DFT results

Compound & experimental value & Method & Formation energy [eV per atom] \\
\hline
perovskite RbUO$_3$ & formation enthalpy = -1521 kJ/mol (298.15 K, solution calorimetry) & SevenNet-l3i5 (machine-learned potential) & -2.9 \\